Computed values

1. LiSbO3 [R-3, rhombohedral]: Boltzmann equation in r²SCAN share of the lattice thermal conductivity that is tunnelling between modes at 300 K by the Boltzmann equation in r2SCAN 5.12 %, ratio of the lattice thermal conductivity in r2SCAN at 300 K in the best direction to that in the worst 3.62, lattice thermal conductivity in r2SCAN at 300 K in the worst direction 3.43 W/(m K), mean width of the phonons, as a share of their frequency, in r2SCAN at 300 K 2.8 %, mean lattice thermal conductivity at 300 K by the Boltzmann equation in r2SCAN 9.43 W/(m K)
2. SbP3O9 [Cc, monoclinic]: r2SCAN formation energy -2.10 eV/atom
3. AuMgNa [Pnma, orthorhombic]: r2SCAN bulk modulus 40 GPa
4. CoNbB2 [Pnma, orthorhombic]: r2SCAN density 7.51 g/cm³, energy above competing phases 16 meV/atom, cohesive energy 6.47 eV/atom, states at Fermi level 0.37 per eV per atom
5. Zn4MgTe5 [I-4, tetragonal]: r2SCAN mean linear thermal expansion at 300 K in the full quasi-harmonic approximation by r2SCAN 8.8 10⁻⁶/K, share of the positive part of the expansion at 300 K that modes with a negative Grüneisen parameter cancel, by r2SCAN 17 %
6. Pt3Y7 [P6_3mc, hexagonal]: r2SCAN bulk modulus 63 GPa
7. Ta4Sr3O12 [Im-3m, cubic], (211) surface plane: r2SCAN work function 2.81 eV
8. Al13Fe3 [R3c, rhombohedral], (11-20) surface plane, spin-unpolarized: r2SCAN surface energy 1.51 J/m2
9. BiCu3Se4 [R3m]: HSE06 magnetic moment 0.00 μB/atom
10. Na3CaFeO4 [P-1]: r²SCAN+U shear modulus 31 GPa, Young's modulus 80 GPa
11. KCuCO3F [Pmc2_1, orthorhombic]: r2SCAN bulk modulus 60 GPa
12. NiBaS2 [P4/nmm, tetragonal]: r²SCAN+rVV10 volume 21.9 Å³/atom [measured: volume 21.82 Å³/atom (diffraction)]
13. Ta2SbO6F [Imma], (110) surface: r2SCAN (remark: perhaps lowered by a distortion) surface energy 0.35 J/m2
14. SiS2 [P2_1/c, monoclinic]: r²SCAN+rVV10 density 2.09 g/cm³, energy above competing phases -457 meV/atom, cohesive energy 4.41 eV/atom [measured: SiS2 (Ibam): cohesive energy 4.21 eV per atom (heats of formation); SiS2 (orthorhombic, Ibam): density 2.02 g/cm³]
15. Gd3Ni7B2 [P63/mmc]: r2SCAN bulk modulus 143 GPa
16. Ga4Sb3P [P-43m, cubic], (110) surface plane: r²SCAN+rVV10 surface energy 0.70 J/m2